## zinc-blende AlP (space group F-43m), (110) surface, 5.8 Å film
GGA-PBE results
remark: doubtful: it includes the strain energy of another functional's geometry
surface energy: 0.96 J/m2

## rhombohedral AsBGaSb (space group No. 160), neutral interstitial gallium, 28 atoms/cell
DFT-LDA results
largest shift of a host atom: 2.350 Å

## AuCu3-type Sn3Y(111) (space group No. 221), 5.4-Å-thick slab
DFT-LDA results
work function: 4.35 eV

## SnGeSi (space group P3m1), neutral O interstitial, 24-atom cell, from the pure elements
SevenNet-l3i5 (machine-learned potential) results
formation energy: -1.81 eV

## trigonal CGeSi2(11-20) (space group No. 156), 5.1-Å-thick slab
DFT-LDA results
work function: 5.17 eV

## HfSe6TaZr, neutral vacant selenium site (next to 2 Ta and 1 Zr) in a sheet, 27 atoms/cell
GGA-PBEsol results
work function: 4.93 eV

## B2 ClK(110) (space group No. 221), 8.1-Å-thick slab
HSE06@PBE results
electron affinity: 1.18 eV
measured: ClK (Fm-3m): electron affinity 0.6 eV (published photoelectric threshold minus luminescence-excitation gap)

## GeSSe, 2D sheet
HSE03 results
remark: doubtful
electron affinity: 5.48 eV

## Ca6SnPbO2 (space group Fm-3m)
DFT-LDA results
remark: doubtful
shear modulus (Hill average): 53.24 GPa
Young's modulus (Hill average): 125.8 GPa
Poisson's ratio (Hill average): 0.181
longitudinal speed of sound in a polycrystal: 5.390 km/s
transverse speed of sound in a polycrystal: 3.363 km/s
elastic Debye temperature: 399.2 K

## tetragonal BO4Ta(100) (space group No. 141), 9.3-Å-thick slab
HSE06@PBE results
electron affinity: 3.58 eV

## rutile GeO2 (space group P42/mnm), (100) surface, 6.7 Å film
RPBE results
ionization potential: 8.33 eV

## AlNb2 (space group P63/mmc), (11-20) surface, 7.0 Å film
GGA-PBE results
density of states within about 0.2 eV of the Fermi level: 0.925 states/eV per atom

## HfTiSi2O8 (space group I-4m2)
MACE-MPA-0 (machine-learned potential) results
volume: 10.5 Å³/atom

## Pb4SnSe5 (space group I4/mmm), (110) surface, 12.1 Å film
GGA-PBEsol results
surface energy: 0.24 J/m2

## Sn2SeTe (space group R-3m), neutral Sn vacancy, 28-atom cell, from the pure elements
MACE-MPA-0 (machine-learned potential) results
formation energy: 0.42 eV

## W (space group Im-3m), (111) surface, 6.4 Å film
revPBE results
density of states within about 0.2 eV of the Fermi level: 0.925 states/eV per atom